First-principles data

Formula & Space group & System & Functional & Volume [Å³ per atom] & lab value \\
\hline
trigonal Ga2NAs & #156 & - & GGA-PBE & 17 & - \\
rhombohedral AlBN2 & #160 & +0.5% uniaxial strain along [0001] & GGA-PBEsol & 8 & - \\
tetragonal NaScHf2O6 & #121 & - & GGA-PBEsol & 12 & - \\
MnFe3 & P-6m2 & - & MEAM (force field) & 12 & - \\
trigonal InGaAlAs3 & #156 & - & PBE+D3 & 25 & - \\
trigonal MnFe2 & #164 & -3% biaxial strain in the (0001) plane & GGA-PBEsol & 10 & - \\
rhombohedral CaLa2FeO6 & #148 & +0.5% uniaxial strain along [0001] & GGA-PBEsol & 13 & - \\
orthorhombic Al8As7Sb & #25 & - & GFN1-xTB (tight binding) & 22 & - \\
tetragonal ZnMg & #123 & - & WC & 17 & - \\
trigonal CdPbAsCl & #156 & at 3 GPa & rev-vdW-DF2 & 25 & - \\
HfWN2 & P-6 & - & SevenNet-l3i5 (machine-learned potential) & 12 & - \\
MgZn4Se3Te2 & R3m & - & PET-OMat-S (machine-learned potential) & 27 & - \\
HfTi3Si3Ge & Pm & +2.4% biaxial strain in the (010) plane & GGA-PBE & 16 & - \\
monoclinic TaSi4CGe4 & #8 & - & PET-MAD-S 1.6 (machine-learned potential) & 19 & - \\
tetragonal Al4P3As & #121 & +0.5% biaxial strain in the (001) plane & LDA & 21 & - \\
hexagonal MoB2 & #194 & - & r²SCAN & 10 & MoB2 (P6/mmm): volume 8.27 Å³/atom (diffraction) \\
tetragonal Ni4BC & #97 & - & GGA-PBEsol & 8 & - \\
AgBS2 & R3m & - & GGA-PBEsol & 16 & - \\
α-Ti & #194 & - & LDA & 16 & volume 17.66 Å³/atom (diffraction) \\
orthorhombic Pd3Ni3Si2 & #47 & - & BLYP & 13 & - \\
cubic BaZrO3 & Pm-3m & -1% uniaxial strain along [111] & LDA & 14 & unstrained BaZrO3 (Pm-3m): volume 14.73 Å³/atom (diffraction) \\
trigonal BaCaSb4O12 & #162 & +0.8% biaxial strain in the (0001) plane & GGA-PBEsol & 15 & - \\
orthorhombic Ca5ZnO6 & #38 & - & GGA-PBEsol & 15 & - \\
monoclinic Pb3Ti2SnO9 & #8 & - & GGA-PBEsol & 13 & - \\